{"formula": "BiSnSbTe4", "case": "2D sheet", "xc": "PBE+D3(BJ)", "ionization potential [eV]": 4.87}
{"formula": "PdLi2O2", "sg": "Immm", "case": "(100)-plane biaxial strain: +3%", "xc": "PBE", "lattice constant a [Å]": 2.980, "lattice constant b [Å]": 3.910, "lattice constant c [Å]": 9.533, "density [g/cm³]": 4.553, "mean distance to the nearest neighbour [Å]": 2.022, "shortest distance from O to its first shell of neighbours [Å]": 2.012, "observed": "PdLi2O2 (Immm): a = 2.975, b = 3.74, c = 9.354 Å (diffraction, on the paper's own axes); unstrained PdLi2O2 (Li2CuO2 type, Immm): density 4.85 g/cm³ (single crystal, X-ray density, single-crystal X-ray diffraction)"}
{"formula": "Pd2CoMn", "sg": "Pmmm", "case": "(100)-plane biaxial strain: +1.2%", "xc": "PBE", "density of states within about 0.2 eV of the Fermi level [states/eV per atom]": 0.844, "mean Fermi velocity [10⁵ m/s]": 3.085, "spin polarisation near the Fermi level [%]": -64.07, "largest spin moment on one atom [μB]": 3.754, "energy relative to the unstrained cell [meV/atom]": 3.679, "mean in-plane stress, positive in tension [GPa]": 3.424}
{"formula": "SnTiS4", "case": "2D sheet, fixed TiSnSe4 cell", "xc": "PBE", "ionization potential [eV]": 6.76}
{"formula": "Cd3BiPAs2", "sg": "P-6m2", "xc": "r2SCAN", "calculated band gap [eV]": 0.00}
{"formula": "Bi4PO4Cl", "sg": "C2/m", "xc": "PW91", "calculated band gap [eV]": 0.47}
{"formula": "Ta3HfSi2Ge2", "sg": "Pm", "xc": "PET-MAD-S 1.6 (machine-learned potential)", "remark": "without LO-TO splitting", "top optical phonon [cm⁻¹]": 393}
{"formula": "Ni2PdPtGe4", "sg": "Pm", "case": "(001)-plane biaxial strain: +1.2%", "xc": "MACE-MPA-0 (machine-learned potential)", "volume [Å³ per atom]": 15.3}
{"formula": "Mo", "xc": "LAK", "density of states within about 0.2 eV of the Fermi level [states/eV per atom]": 0.533, "mean Fermi velocity [10⁵ m/s]": 8.228, "shear modulus (Hill average) [GPa]": 115.7, "Young's modulus (Hill average) [GPa]": 299.8, "elastic constant C11 [GPa]": 452.2, "elastic constant C12 [GPa]": 140.8, "observed": "shear modulus 119.64 GPa (polycrystal, 298 K), Young's modulus 330 GPa (bcc, 293 K), C11 455 GPa (single crystal), C12 176 GPa (bcc, single crystal, 298 K)"}
{"formula": "Ni3IrSi4", "sg": "Pm", "xc": "LDA", "density of states within about 0.2 eV of the Fermi level [states/eV per atom]": 0.268}
{"formula": "PtCoSi2", "sg": "Pmc21", "case": "(001)-plane biaxial strain: +0.75%", "xc": "vdW-DF-cx", "density of states within about 0.2 eV of the Fermi level [states/eV per atom]": 0.212}
{"formula": "Fe3CoNi8", "sg": "P2/m", "case": "-1.5% biaxial strain in the (010) plane", "xc": "LDA", "longest distance from Ni to its first shell of neighbours [Å]": 2.449, "strain normal to the (010) plane [%]": 1.735}